At the r2SCAN level, hexagonal TiGe (P63/mmc, hexagonal) shows an average DOS within approximately ±0.2 eV of the Fermi level of 0.260 states/eV per atom. According to PBE, a nanosheet of MnI2 (+1% uniaxial strain along the shortest lattice vector) has a calculated energy gap of 1.27 eV. At the PBE level, monoclinic In3Ga3P4As2 (Cm, monoclinic) shows an enthalpy of formation of -0.29 eV atom⁻¹. According to PBEsol, orthorhombic PtNiAl2 (Pmn21, orthorhombic) (under biaxial strain of -2% in the (100) plane) has an average DOS within approximately ±0.2 eV of the Fermi level of 0.338 states/eV per atom, an E_strain of 7.732 meV/atom and a mean biaxial stress (tension positive) of -4.746 GPa. At the r2SCAN level, GaSb (using the AlSb cell parameters) shows a calculated energy gap of 0.21 eV. Experimentally, unstrained GaSb (sphalerite, F-43m) has a band gap of 0.72 eV (at Γ). At the r2SCAN level, a sheet of BN (+2.4% biaxial strain in its plane) shows an E_strain of 33.30 meV/atom and a mean in-plane 2D stress (positive = tensile) of 7.904 N/m. At the PET-MAD-S 1.6 (machine-learned potential) level, orthorhombic CuGe2N3 (Cmc21, orthorhombic) (under biaxial strain of -1.6% in the (001) plane) shows a volume per atom of 10.9 A^3/atom. At the HSE06 level, tetragonal Sr2GaSbO6 (P4/mmm, tetragonal) (using the Ba2GaSbO6 cell parameters) shows a calculated energy gap of 1.24 eV. As measured, unstrained Sr2GaSbO6 (I4/m) has a band gap of 3.52 eV (powder, 295 K, diffuse reflectance). According to PBE, orthorhombic Hf3Ni2Si3 (Cmcm, orthorhombic) (under biaxial strain of +2% in the (001) plane) has a cell length a of 3.925 angstrom, a lattice constant b of 10.06 angstrom, a c-axis length of 12.76 angstrom, a ρ_calc of 9.710 g cm⁻³, an avg. NN distance r_NN of 2.483 angstrom and a shortest Si nearest-neighbour distance of 2.322 angstrom. In the lab, Hf3Ni2Si3 (Cmcm) shows a = 3.831, b = 9.862, c = 13.003 Å (diffraction, on the paper's own axes). In the lab, unstrained Hf3Ni2Si3 (orthorhombic, Cmcm) shows a density of 9.97 g/cm³ (X-ray density, X-ray diffraction). According to MACE-MPA-0 (machine-learned potential), columbite TiO2 (ε = +1% along [001], all other strain components zero) has an E_strain of 1.107 meV/atom and a uniaxial stress (tension positive) of 3.315 GPa. At the MACE-MPA-0 (machine-learned potential) level, orthorhombic Nb3Co3Cu2Al4 (C222, orthorhombic) shows a volume per atom of 14.4 A^3/atom. According to PBEsol, tetragonal IrCoAl2 (P4/mmm, tetragonal) has a lowest optical phonon frequency at Γ (imaginary shown as negative) of 160.4 1/cm. According to PBE, cubic Ba2SnTiO6 (Fm-3m, cubic) (under biaxial strain of +2% in the (001) plane, other dimensions fixed) has an avg. NN distance r_NN of 2.209 angstrom, a shortest O nearest-neighbour distance of 1.992 angstrom and a longest O bond length in the first coordination shell of 2.144 angstrom. According to LDA, antifluorite Mg2Pb (remark: doubtful) has an average DOS within approximately ±0.2 eV of the Fermi level of 0.094 states/eV per atom. At the r2SCAN level, cubic La3Pb (Pm-3m, cubic) shows a ν_VRH of 0.287, a longitudinal wave velocity of the polycrystalline aggregate of 2.991 km s⁻¹, a v_t (polycrystal) of 1.635 km s⁻¹ and a Debye temperature from elastic constants of 169.5 K. According to PBEsol, rhombohedral Al2PBi (R-3m, rhombohedral) (under biaxial strain of +2.4% in the (0001) plane, other dimensions fixed) has an electronic DOS g(E_F) of 0.426 states/eV per atom, a mean Fermi speed of 9.383 10⁵ m/s, an E_strain of 12.62 meV/atom and a mean biaxial stress (tension positive) of 3.852 GPa. At the PBE level, NiAs-type ScTe (under biaxial strain of +3% in the (0001) plane, other dimensions fixed) (remark: doubtful) shows a mean Fermi speed of 3.202 10⁵ m/s. At the PBEsol level, orthorhombic NiGe (Pnma) shows an average DOS within approximately ±0.2 eV of the Fermi level of 0.330 states/eV per atom. According to PET-OMAD-S (machine-learned potential), GeSi2 (P-3m1) has a volume per atom of 20.8 A^3/atom. At the GFN1-xTB (tight binding) level, orthorhombic ordered Sn0.2Si0.8 (Imma, orthorhombic) shows a volume per atom of 23.7 A^3/atom. According to r²SCAN+rVV10, monoclinic Na2Cu2TeO6 (C2/m, monoclinic) has a max. atomic spin moment m_s of 0.650 Bohr magnetons. At the PBE level, trigonal Co6Pd (P-3m1, trigonal) shows an average DOS within approximately ±0.4 eV of the Fermi level of 0.926 states/eV per atom, a spin polarisation of the electronic states near the Fermi level of -53.40 % and a max. atomic spin moment m_s of 1.773 Bohr magnetons. At the vdW-DF level, orthorhombic LaAlO3 (Imma, orthorhombic) shows a volume per atom of 11.5 A^3/atom. Experimentally, LaAlO3 (Pm-3m) has a volume of 11.08 Å³/atom (diffraction). According to PBEsol, GaAlN2 (P3m1) (at 7.5 GPa) has a cell length a of 3.111 angstrom, a c-axis length of 10.06 angstrom, a ρ_calc of 4.915 g cm⁻³, an avg. NN distance r_NN of 1.889 angstrom, a shortest Al nearest-neighbour distance of 1.876 angstrom and a longest Al bond length in the first coordination shell of 1.886 angstrom.